DFT results

Formula; Symmetry; System; measured; Method; Remark; Result
Mn2RuZnC; P4/mmm, no. 123; using the Mn2CoZnC cell parameters; -; PBEsol+DMFT; -; "largest paramagnetic-state d-shell local moment at long times 1.998 μB; largest unscreened (instantaneous) d-shell local moment 2.614 μB"
HfAg3; P4/nmm; -; -; DFT (r2SCAN); -; cell volume per atom 19 Å³ per atom
CBr2Te4; Pna2_1, no. 33; -; -; DFT (LDA); -; harmonic mean of the directional hole effective masses 1.101 m0
CsBrF2; R-3m; -; -; PET-MAD-S 1.6 (machine-learned potential); -; lowest zone-center optical phonon frequency (negative if imaginary) 57.43 cm⁻¹
V2Cr2C3; C2/m; +1.5% biaxial strain in the (001) plane; -; WC; -; computed E_gap 0.0 eV
TiSn4C5; P3m1, no. 156; -; -; PET-OMat-S (machine-learned potential); -; "elastic modulus C44 55.51 GPa; Hill-averaged Poisson ratio 0.260; isotropic aggregate V_P 6.074 km/s; polycrystalline shear wave velocity 3.461 km/s; Debye temperature from elastic wave velocities 456.6 K"
Hf4CrN5; R-3m, no. 166; -; -; DFT (r2SCAN); -; cell volume per atom 11 Å³ per atom
KLiZn3O4; Cm, no. 8; under biaxial strain of +1.5% in the (001) plane; -; DFT (PBEsol); -; cell volume per atom 12 Å³ per atom
Pb4Sn3S7; Imm2, no. 44; uniaxial [100] strain of -4.5%; -; DFT (r2SCAN); -; "unit-cell edge length a 3.987 Å; b 5.914 Å; lattice constant c 30.05 Å; theoretical density 6.605 g/cm3; average nearest-neighbour interatomic distance 2.898 Å; distance from lead to the closest atom in its first coordination shell 2.927 Å"
KHgF3; Pm-3m, no. 221; -; -; hybrid DFT (HSE06); -; computed E_gap 2.3 eV
FeCo3Si2; C2/m, no. 12; -; -; MACE-MPA-0 (machine-learned potential); "doubtful; without LO-TO splitting"; maximum zone-center phonon frequency (no LO-TO splitting) 329 cm⁻¹
PdPt5B2; Immm, no. 71; -; -; DFT (LDA); -; density of electronic states g(E) within roughly 0.2 eV on either side of the Fermi level 0.534 states/eV per atom
plutonium(III) oxysulfide (Pu2O2S); P-3m1, no. 164; uniaxial [0001] strain of +2.4%; -; optPBE-vdW; -; "max. atomic spin moment m_s 4.971 μB; strain energy 3.759 meV atom⁻¹; σ (uniaxial, tension positive) 3.003 GPa"
Cs3AlF6; I4/m; -; -; hybrid DFT (HSE06); -; CBM effective mass 0.44 m0
BaCaAsH; P6_3mc, no. 186; -; -; LAK; -; cell volume per atom 29 Å³ per atom
Ni7Mg; Fm-3m; -; -; DFT (PBEsol); -; cell volume per atom 11 Å³ per atom
LiAgC2; P-6m2, no. 187; -; -; PBEsol+D3(BJ); -; "VRH shear modulus G 20.55 GPa; Young's modulus (Voigt–Reuss–Hill average) 54.31 GPa; elastic modulus C11 39.08 GPa; elastic modulus C12 28.17 GPa; elastic modulus C13 1.60 GPa"
RhCo3Ag3Cu; P-4m2; -0.75% biaxial strain in the (110) plane; -; DFT (PBEsol); -; magnetic moment per atom 0.7 μB per atom
Lu3NiGa2Al3; P-62m, no. 189; -; -; hybrid DFT (HSE06); -; density of electronic states g(E) within roughly 0.2 eV on either side of the Fermi level 0.189 states/eV per atom
ε-Ti2N; P42/mnm; +2.4% biaxial strain in the (110) plane, other dimensions held; -; DFT (r2SCAN); -; "density of electronic states g(E) within roughly 0.2 eV on either side of the Fermi level 0.486 states/eV per atom; strain energy 22.10 meV atom⁻¹; avg. in-plane stress (+ = tension) 11.57 GPa"
wurtzite AlAs; P63mc; -1% uniaxial strain along [0001]; unstrained AlAs (F-43m): volume = 22.67 Å³/atom (diffraction); DFT (PBEsol); -; cell volume per atom 23 Å³ per atom
MnTeS2; R-3m, no. 166; under biaxial strain of +2% in the (0001) plane; -; DFT (r2SCAN); doubtful; "m_L (most magnetic element) 0.002 μB; strain energy 5.762 meV atom⁻¹; avg. in-plane stress (+ = tension) 1.989 GPa"
W3S2Se2Te2; P3m1, no. 156; P3m1 chemical order, 4% hetero-pairs; -; HSE06+D3(BJ); doubtful: it includes the strain energy of another functional's geometry; energy measured from that of the P3m1 ordering with an unlike-pair fraction of 0% -3.265 meV atom⁻¹
Ta3Ru3Pd2; Pmmm; -1.5% biaxial strain in the (100) plane; -; TPSS; -; density of electronic states g(E) within roughly 0.2 eV on either side of the Fermi level 0.734 states/eV per atom
RbAlS2; C2/c; -; -; DFT (PBEsol); -; "harmonic mean of the directional hole effective masses 1.547 m0; VRH shear modulus G 9.01 GPa; Young's modulus (Voigt–Reuss–Hill average) 23.14 GPa; median energy of optical transitions 6.980 eV; energy per atom referenced to the Immm structure -20.11 meV atom⁻¹"
Ta6S; P-1, no. 2; -; -; DFT (PBEsol); -; bulk modulus 212 GPa
Ti3Co7; C2/m; at 2.5 GPa; -; vdW-DF-cx; -; density of electronic states g(E) within roughly 0.2 eV on either side of the Fermi level 1.116 states/eV per atom
PbSnSeTe; Pmm2; +2.4% biaxial strain in the (001) plane, other dimensions held; -; DFT (r2SCAN); -; "average nearest-neighbour interatomic distance 3.035 Å; distance from lead to the closest atom in its first coordination shell 3.024 Å; maximum first-shell bond length around lead 3.339 Å"
zincblende cadmium sulfide; F-43m, no. 216; -; volume = 24.81 Å³/atom (diffraction); DFT (r2SCAN); -; cell volume per atom 25 Å³ per atom
Nb3VSe8; P-6m2, no. 187; -; -; SCAN+rVV10; -; max. atomic spin moment m_s 1.211 μB
Rb3RhH6; Fm-3m, no. 225; under 1.5 GPa; -; hybrid DFT (HSE06); -; computed smallest direct gap 4.728 eV
MgCdZn4O6; Cm, no. 8; -; -; DFT (PBEsol); -; CBM effective mass 0.15 m0